Computed values

| formula | space group | case | method | remark | volume per atom [Å3/atom] | measured |
|---|---|---|---|---|---|---|
| CuTa | No. 166 | - | GGA-PBE | - | 15.6 | - |
| AgHgAsS3 | Cc | -1.6% biaxial strain in the (010) plane | SevenNet-0 (machine-learned potential) | - | 23.6 | unstrained AgHgAsS3 (Cc): volume 21.86 Å³/atom (diffraction) |
| Co2Rh | No. 164 | - | SevenNet-l3i5 (machine-learned potential) | - | 12.0 | - |
| Sr2SnTiO6 | I4/m | -0.5% biaxial strain in the (100) plane | LDA | - | 12.2 | - |
| AuCuNiSn | No. 25 | - | GGA-PBE | - | 16.0 | - |
| ordered InGa0.5Al0.5Se3 | No. 187 | - | PW91 | - | 25.4 | - |
| Br2ClK3 | No. 187 | - | GGA-PBEsol | - | 33.6 | - |
| GeO4Ti | No. 216 | - | r²SCAN | - | 23.0 | - |
| CMg3Te | No. 221 | +1.6% (001) biaxial strain | GGA-PBE | - | 18.6 | - |
| Ag3VO4 | C2/c | -1.5% biaxial strain in the (001) plane | GGA-PBE | - | 14.8 | unstrained Ag3VO4 (C2/c): volume 14.58 Å³/atom (100 K, diffraction) |
| ZrTi2GeO8 | P2 | - | GGA-PBE | - | 12.2 | - |
| Ge2Pd3PtSi2 | No. 6 | - | MACE-MPA-0 (machine-learned potential) | - | 15.7 | - |
| Ge2NiPd | No. 31 | - | GGA-PBEsol | - | 15.0 | - |
| CuGaO8W2 | No. 15 | - | r²SCAN | - | 10.8 | - |
| theta-NTa | - | -0.5% (0001) biaxial strain | GGA-PBEsol | - | 10.5 | unstrained NTa (P-6m2): volume 10.78 Å³/atom (diffraction) |
| FeNi3B4 | Cm | - | GGA-PBEsol | - | 7.8 | - |
| AsB3P2 | No. 119 | - | MACE-MPA-0+D3(BJ) (machine-learned potential) | - | 12.0 | - |
| CaISbSr | No. 47 | - | GGA-PBEsol | - | 34.4 | - |
| HgMnSSe | No. 160 | - | PET-OMat-S (machine-learned potential) | - | 23.7 | - |
| As6B3Ga2Sb | No. 156 | - | LDA | - | 16.8 | - |
| 14H-SiC | P3m1 | +0.8% biaxial strain in the (0001) plane | GGA-PBEsol | - | 10.5 | unstrained SiC (P3m1): volume 10.35 Å³/atom (diffraction) |
| zinc-blende GaSb | No. 216 | - | r²SCAN | - | 28.9 | - |
| Ag5PS4Cl2 | Amm2 | - | GGA-PBE | - | 22.2 | volume 21.53 Å³/atom (diffraction) |
| ordered Nb0.5Ta0.5Si0.5Ge0.5 | No. 47 | - | GGA-PBE | - | 16.5 | - |
| NiPdSi4 | No. 166 | - | MACE-MPA-0 (machine-learned potential) | doubtful: it relaxed to a cell whose proportions differ from the given one's by over 8% | 14.9 | - |
| B4N3Sb | No. 25 | - | PET-OMAD-S (machine-learned potential) | - | 8.4 | - |
| Cs2AgSbCl6 double perovskite | Fm-3m | - | r²SCAN | - | 30.6 | volume 30.32 Å³/atom (213 K, diffraction) |
| Ba2AgSb | Fm-3m | +1.5% biaxial strain in the (001) plane | optB88-vdW | - | 37.8 | - |
| O9Pb3Ru2Sn | No. 123 | -1% (100) biaxial strain | GGA-PBEsol | - | 12.5 | - |
| hcp Re | - | uniaxial strain ∥ [1-100]: +1.6% | GGA-PBEsol | - | 14.7 | unstrained Re (P63/mmc): volume 14.71 Å³/atom (diffraction) |
| O4PtRh | No. 65 | uniaxial strain ∥ [010]: -1.5% | GGA-PBEsol | - | 10.4 | - |
| TiW3 | No. 12 | uniaxial strain ∥ [010]: -2% | EAM (force field) | - | 16.1 | - |